Calculated properties

compound; space group; theory; energy of formation [eV per atom]; lab value
MoTe2; R3m; HSE06+D3; -0.33; MoTe2 (P21/m): formation enthalpy = -84 kJ/mol (powder, 298.15 K, quoted from O'Hare and Hope)